formula & symmetry & system & method & remark & volume [Å3/atom] & experimental value \\
\hline
K2AuCuSe2 & C2/m & - & MACE-MPA-0 (machine-learned potential) & - & 33 & - \\
Rh2CoBi & I4/mmm & - & DFT-PBEsol & - & 15 & - \\
C10H5ClO3 & P-1 & - & HSE06+D3 & - & 11 & volume 10.95 Å³/atom (100 K, diffraction) \\
UWB4 & Cmmm & - & DFT-PBEsol & - & 10 & - \\
Rb3SbBr6 & Fm-3m & at 3 GPa & DFT-PBEsol & - & 36 & - \\
Nb3VSi2Sn2 & P-6m2 & - & DFT-PBEsol & - & 18 & - \\
LiY2Cu2 & P4/mbm & - & DFT-r2SCAN & - & 21 & - \\
Na4UO5 & I4/m & +0.75% axial strain in the [001] direction & DFT-PBEsol & - & 13 & - \\
Hf4Zr4Mo3WIr4 & P-43m & (001)-plane biaxial strain: -1.5% & DFT-PBEsol & - & 17 & - \\
B2 LuZn & Pm-3m & -1.6% biaxial strain in the (001) plane & CHGNet 0.3.0 (machine-learned potential) & - & 21 & unstrained LuZn (Pm-3m): volume 21.27 Å³/atom (diffraction) \\
Ge6SiO8 & F-43m & - & DFT-HSE06 & - & 16 & - \\
Hf4IrRh3As4 & P-43m & - & PET-OMAD-S+D3(BJ) (machine-learned potential) & - & 18 & - \\
Cr5B3 & I4/mcm & at 6 GPa & r2SCAN-L & - & 9 & Cr5B3 (I4/mcm) at ambient pressure: volume 9.91 Å³/atom (diffraction) \\
HgCd5S4Te2 & P3m1 & - & AM05 & - & 28 & - \\
Zr3W2 & I4/mmm & +1.6% axial strain in the [001] direction & DFT-PBEsol & - & 19 & - \\
NaTlGeF6 & F-43m & - & DFT-PBEsol & - & 16 & - \\
SrSn3Ti4O12 & Amm2 & at 4 GPa & DFT-r2SCAN & - & 12 & - \\
CTe2 & P42/mnm & - & r2SCAN+D3(BJ) & - & 36 & - \\
MgVF6 & C2/m & C2/m ordering, 56% unlike pairs & DFT-r2SCAN & - & 13 & - \\
Cu2FeGeSe4 & Pmn21 & - & DFT-PBEsol & not the ground state & 21 & - \\
Mg2Hg2S3Te & R3m & - & DFT-r2SCAN & - & 27 & - \\
MgHg2Zn3Te6 & Pmm2 & at 4 GPa & PBEsol+D3 & - & 29 & - \\
ZnAl2SnO6 & R3 & R3 ordering, 23% unlike pairs & DFT-PBEsol & - & 10 & - \\
SrIr2P2 & I4/mmm & - & DFT-PBEsol & - & 18 & - \\